First-principles data

| formula | space group | system | theory | remark | result | expt. |
|---|---|---|---|---|---|---|
| FeMoTi2 (110) | No. 123 | 8.5 Å thick | optPBE-vdW | - | vacuum work function 4.50 eV | - |
| MoNbS4 | No. 59 | - | r2SCAN+D3(BJ) | - | unit-cell parameter a 3.260 Å; b 12.13 Å; cell parameter along the c axis 5.650 Å; mass density 4.713 g/cm3; mean nearest-neighbour (NN) spacing 2.418 Å; average layer spacing d_avg 6.067 Å | - |
| LaScSe2 (11-20) | No. 166 | 11.9 Å thick | DFT-r2SCAN | - | electronic DOS in a window of about ±0.2 eV centered on the Fermi energy 0.528 states/eV per atom | - |
| Ag3Au2 | No. 12 | - | DFT-PBEsol | without LO-TO splitting | maximum zone-center phonon frequency (no LO-TO splitting) 159 cm⁻¹ | - |
| Na5InO4 | Pmmn | (100) surface, 11.0 Å film | vdW-DF3-opt1 | doubtful: it includes the strain energy of another functional's geometry | surface energy σ 0.94 J m⁻² | - |
| CrTi5 (100) | No. 65 | 6.7 Å thick | MACE-MPA-0 (machine-learned potential) | - | surface energy σ 1.67 J m⁻² | - |
| Cs3FH2 | No. 139 | - | DFT-r2SCAN | - | atomic volume 30.1 Å3/atom | - |
| Cu2LaSi2 | No. 69 | - | DFT-PBEsol | - | Debye temperature (elastic) 437.2 K | Cu2LaSi2 (I4/mmm): Debye temperature = 410 K (polycrystal, calorimetric, low-temperature specific heat by thermal relaxation) |